PBE predicts that Rb<sub>6</sub>Pd<sub>2</sub>Pt [No. 164] has a computed energy band gap of 0.97 eV.
r2SCAN predicts that LaAuSi [No. 47] has an atomic volume of 23.3 Å³/atom.
r2SCAN gives YbIrSn [P-62m] an enthalpy of formation of -0.76 eV atom⁻¹.
r2SCAN+rVV10 gives CrTiO3 [R3c] an atomic volume of 10.2 Å³/atom.
r2SCAN predicts that YMnAs [No. 129] has a net magnetization of 1.10 μB per atom.
r2SCAN predicts that L21 Ni<sub>2</sub>MnGa has a max. atomic moment of 3.65 μB, a saturation magnetization of 1.15 T, an absolute DOS spin polarization at E<sub>F</sub> of 57 % and a ferromagnetic stabilization energy relative to the lowest competing magnetic order of 39.6 meV per magnetic atom. In the lab, it shows an ordered moment of 3.86 μB (L2_1, for Mn) and a saturation magnetisation of 0.603 T (Heusler, 290 K).
r2SCAN gives YbPO<sub>4</sub> [No. 63] a computed min. direct gap of 0.73 eV.
r2SCAN gives BaPtSe3 [P63/mmc] a net magnetization of 0.00 μB per atom.
HSE06 gives luzonite (Cu<sub>3</sub>AsS<sub>4</sub>) a computed energy band gap of 0.73 eV. Experimentally, it has a band gap of 1.2 eV.
r2SCAN gives beta-RbCuC<sub>2</sub> a computed energy band gap of 1.95 eV.
r2SCAN+rVV10 predicts that Tl<sub>4</sub>TeO<sub>5</sub> [No. 2] has an atomic volume of 18.0 Å³/atom.
r2SCAN gives CsZr<sub>2</sub>Se<sub>6</sub> [No. 71] an enthalpy of formation of -1.36 eV atom⁻¹.
r2SCAN predicts that Ta2Co3Si [R-3m] has a net magnetization of 0.19 μB per atom.
HSE06 gives LiBe2(BO3)F2 [C2] a computed energy band gap of 8.65 eV.
r2SCAN gives monoclinic InZn3KO5 [#11] an atomic volume of 12.5 Å³/atom.
r2SCAN+U gives Mn2CrOsO6 [R3] a density ρ of 6.82 g cm⁻³.
r2SCAN predicts that LuYH<sub>3</sub> [No. 227] has a computed energy band gap of 0.00 eV.
r2SCAN predicts that K17Pb2 [P4/mmm] has a density ρ of 1.34 g cm⁻³ and an E<sub>coh</sub> of 1.09 eV atom⁻¹.
r2SCAN gives AuGa<sub>2</sub>O<sub>4</sub>H [No. 166] an enthalpy of formation of -1.51 eV atom⁻¹.
r2SCAN gives BaAgNpN<sub>3</sub> [No. 63] an atomic volume of 17.5 Å³/atom.
r2SCAN predicts that Mn<sub>3</sub>Fe<sub>2</sub>Se<sub>6</sub> [No. 25] has an atomic volume of 25.1 Å³/atom.
r2SCAN gives Na<sub>2</sub>GeTeO<sub>6</sub> [No. 163] a bulk modulus B of 94 GPa.
PBEsol gives Ba<sub>2</sub>InO<sub>2</sub>N [No. 36] (compare: mixture) a DFT energy gap at the PBEsol level of 1.76 eV.
r2SCAN predicts that LaPaO<sub>4</sub> [No. 123] has a density ρ of 8.57 g cm⁻³, a decomposition energy ΔE<sub>d</sub> (compound minus competing phases) of 41 meV atom⁻¹ and an E<sub>coh</sub> of 7.56 eV atom⁻¹.